r2SCAN+SOC gives tetragonal HfPd₂In [P4/mmm, no. 123] (ε_biax = +1.6% in the (001) plane) a V/N of 18.3 Å³/atom. PBEsol predicts that monoclinic InGaSbAs [Cm, no. 8] (at 1.5 GPa) has a V/N of 27.7 Å³/atom. r²SCAN predicts that cubic ScIn₃N₄ [Pm3̄m, no. 221] has a V/N of 12.4 Å³/atom. rev-vdW-DF2 predicts that 1T-NbS2 [P-3m1] (at 1.5 GPa) has a V/N of 18.7 Å³/atom. PBEsol predicts that monoclinic GeO₂ [C2/m, no. 12] (ε_[001] = +0.5%, uniaxial) has a V/N of 21.5 Å³/atom. As measured, unstrained GeO2 (P42/mnm) has a volume of 9.20 Å³/atom (diffraction). r2SCAN+D3(BJ) predicts that trigonal Ti₄S₂Se₅Te [P3m1, no. 156] has a V/N of 21.7 Å³/atom. EAM (force field) gives CoCu2Al4 [R-3m] (remark: doubtful: it relaxed to a cell whose proportions differ from the given one's by over 8%) a V/N of 14.5 Å³/atom. MACE-MPA-0 (machine-learned potential) predicts that hexagonal HfPdGa [P6̄2m, no. 189] (remark: doubtful: it relaxed to a cell whose proportions differ from the given one's by over 8%) has a V/N of 17.2 Å³/atom. Measurements on HfPdGa (P-62c) find a volume of 16.99 Å³/atom (293 K, diffraction). PBEsol predicts that cubic BaMg₂La [Fm3̄m, no. 225] has a V/N of 33.9 Å³/atom. r2SCAN-L gives hexagonal Pt₂Al₃ [P6₃/mmc, no. 194] a V/N of 17.1 Å³/atom. PBEsol predicts that tetragonal Ti₈Pt [I4/mmm, no. 139] has a V/N of 16.0 Å³/atom. PET-MAD-S 1.6 (machine-learned potential) predicts that cubic BaSrNiSbO₆ [F4̄3m, no. 216] (ε_biax = +2% in the (001) plane) has a V/N of 12.8 Å³/atom. HSE06 gives trigonal Li₂TeF₆ [P3̄1m, no. 162] (P3̄1m chemical order, 33% hetero-pairs) a V/N of 11.4 Å³/atom. PBEsol predicts that rhombohedral SrLa₂SnO₆ [R3, no. 146] (ε_biax = +1% in the (0001) plane) has a V/N of 15.7 Å³/atom. r²SCAN gives orthorhombic BaPbTi₂O₆ [Pmm2, no. 25] a V/N of 12.8 Å³/atom. rVV10 gives C2Cl4N3P [Cmcm] (at 1.5 GPa) a V/N of 17.6 Å³/atom. PBEsol predicts that orthorhombic SrPdNiZn₅ [Imm2, no. 44] has a V/N of 17.3 Å³/atom. r2SCAN+D3(BJ) gives WSnS2Se2 [R3m] (at 3 GPa) a V/N of 20.2 Å³/atom. MACE-MPA-0 (machine-learned potential) gives monoclinic TlFeSe₂ [C2/m, no. 12] (ε_[010] = -2%, uniaxial) (remark: not the ground state) a V/N of 25.3 Å³/atom. In experiments on unstrained TlFeSe2 (C2/m), the volume is 25.75 Å³/atom (diffraction). mBEEF gives trigonal Ta₃Si₅C₈ [P3m1, no. 156] a V/N of 11.6 Å³/atom. PET-OMat-S (machine-learned potential) predicts that orthorhombic Pt₃Ni₂CuAl₆ [Cmmm, no. 65] has a V/N of 13.7 Å³/atom. PET-OMAD-S (machine-learned potential) predicts that trigonal InAlAs₂ [P3m1, no. 156] has a V/N of 25.5 Å³/atom. r²SCAN gives trigonal Pd₂TeSe₆ [P3̄1m, no. 162] a V/N of 22.0 Å³/atom. MACE-MPA-0 (machine-learned potential) predicts that rhombohedral Sc₄PtNi₂Al [R3̄m, no. 166] has a V/N of 17.4 Å³/atom. HSE12 predicts that orthorhombic Ca₂Pd₂Zn [Immm, no. 71] has a V/N of 21.8 Å³/atom. PET-OMat-S (machine-learned potential) predicts that hexagonal GdHgGa [P6₃/mmc, no. 194] (ε_[11̄00] = -1%, uniaxial) has a V/N of 23.2 Å³/atom. PET-OMat-S (machine-learned potential) gives orthorhombic Nb₅VCoAg [Pmm2, no. 25] a V/N of 16.7 Å³/atom. PBEsol gives orthorhombic SrPd₂AsP₃ [Imm2, no. 44] (ε_biax = +0.8% in the (010) plane) a V/N of 20.0 Å³/atom. LDA predicts that rhombohedral Hf₂Mn₃Co [R3̄m, no. 166] (remark: doubtful) has a V/N of 13.0 Å³/atom. SevenNet-0 (machine-learned potential) gives orthorhombic Ni₂SbAsO₈ [Imm2, no. 44] a V/N of 10.5 Å³/atom. PET-OMat-S (machine-learned potential) predicts that hexagonal IrCu₁₁ [P6̄2m, no. 189] (ε_biax = +3% in the (112̄0) plane) has a V/N of 12.5 Å³/atom. PET-OMat-S (machine-learned potential) gives TiP-type HfAs (ε_biax = +3% in the (0001) plane) a V/N of 20.6 Å³/atom.